compound & space group & system & method & remark & result & experiment \\
\hline
Na$_5$LiCl$_4$Br$_2$ & C2, #5 & - & DFT (LDA) & - & computed band gap E$_g$ 4.68 eV & - \\
Co$_3$Fe$_2$Ni & Pmm2, #25 & (110) slab, 4.0 Å film & DFT-PBEsol & - & net magnetization 1.87 Bohr magnetons per atom & - \\
MoSSe & - & neutral selenium-on-sulfur antisite defect in a sheet, 36-atom cell & PW91 & - & computed widest gap in the density of states around E$_F$ 1.526 eV; computed energy of the lowest unoccupied state relative to the highest occupied state 1.526 eV & - \\
NbCd3 & Pm-3m & (111) surface, 4.9 Å film & DFT-PBEsol & - & mean nearest-neighbour distance 2.801 Å; z$_{max}$ − z$_{min}$ of the slab's atomic positions 2.965 Å; shortest interatomic distance 2.801 Å & - \\
ordered MoS$_{1.5}$Se$_{0.5}$ & P$\bar{3}$m1, #164 & neutral sulfur-site vacancy (site 1 of 3), 36-atom cell, from the pure elements & PET-OMat-S+D3(BJ) (machine-learned potential) & - & defect formation energy 3.42 eV & - \\
B-Ta$_2$O$_5$ & - & neutral tantalum-site vacancy, 28-atom cell, Ta-rich & DFT-r2SCAN & - & defect formation energy 14.49 eV & - \\
beta-NaBH$_4$ & P4$_2$/nmc, #137 & - & PBEsol+D3(BJ) & - & formation enthalpy -0.36 eV per atom & NaBH4 (I, Fm-3m): formation enthalpy -43.82 kcal/mol \\
PbGePBr & Pmn2$_1$, #31 & - & rev-vdW-DF2 & - & atomic volume 25.6 Å³ per atom & - \\
CdBeSeTe & P3m1, #156 & - & DFT-PBE & - & a-axis lattice constant 4.164 Å; lattice parameter c 6.934 Å & - \\
PbSnO2 & I-4m2 & sheet, 2 layers & DFT-HSE06 & - & E$_{vac}$ − E$_{VBM}$ 4.71 eV & - \\
Ni2InSb & Pmn21 & - & PET-OMat-S (machine-learned potential) & doubtful: it relaxed to a cell whose proportions differ from the given one's by over 8% & lowest Γ-point phonon frequency excluding acoustic modes (imaginary reported as negative) 77.01 cm⁻¹ & - \\
Ta2NbC3 & Immm & (001) surface, 9.5 Å film & DFT-PBE & - & mean nearest-neighbour distance 2.174 Å; z$_{max}$ − z$_{min}$ of the slab's atomic positions 7.955 Å; shortest interatomic distance 2.100 Å & - \\
CdZnNBr & R3m & (11-20) surface, 3.5 Å film & revPBE+D3(BJ) & - & E$_{vac}$ − E$_{VBM}$ 4.17 eV & - \\
InGaAlN$_3$ & P2$_1$, #4 & (001) slab, 9.8 Å film & DFT-r2SCAN & - & conduction band minimum below the vacuum level 4.30 eV & - \\
Ag & R$\bar{3}$m, #166 & - & SCC-DFTB (tight binding) & - & DOS within ~0.2 eV of E$_F$ 0.343 states/eV per atom; avg. Fermi velocity v$_F$ 11.26 10⁵ m/s & - \\
W$_2$Mo & I4/mmm, #139 & (001) slab, 4.7 Å film & DFT-r2SCAN & - & DOS within ~0.2 eV of E$_F$ 1.980 states/eV per atom & - \\
As$_2$SSeCl$_2$ & P2$_1$/m, #11 & - & DFT (LDA) & - & reciprocal of the direction-averaged inverse hole effective mass 1.095 mₑ & - \\
TiSn$_3$O$_8$ & Cmmm, #65 & neutral tin-site vacancy (site 1 of 2), 24-atom cell, from the pure elements & DFT-PBE & - & defect formation energy 10.08 eV & - \\
SnWO$_5$ & Pm, #6 & vanadium-for-tungsten substitution (site 1 of 2), 1 in 4 & DFT-r2SCAN & - & cell spin magnetic moment 0.999 μB; max. atomic spin moment m$_s$ 0.144 μB & - \\
Cr3Te4 & C2/m & (110) surface, 11.2 Å film & DFT-PBEsol & - & vacuum work function 4.72 eV & Cr3Te4 (C2/m): work function 5.49 eV (film, 7 nm, synchrotron photoemission) \\
Hf$_2$N$_2$O & I4/mmm, #139 & - & DFT-r2SCAN & - & atomic volume 17.1 Å³ per atom & - \\
Mn$_2$Fe$_2$Co & C2/m, #12 & (100) slab, 11.5 Å film & DFT-r2SCAN & - & vacuum work function 4.08 eV & - \\
ScInAlN$_3$ & P3m1, #156 & - & DFT-PBEsol & - & atomic volume 10.7 Å³ per atom & - \\
karrooite (MgTi2O5) & Cmcm & (001) surface, 15.0 Å film & rigid-ion Morse (force field) & - & E$_{surf}$ 1.41 J m-2 & - \\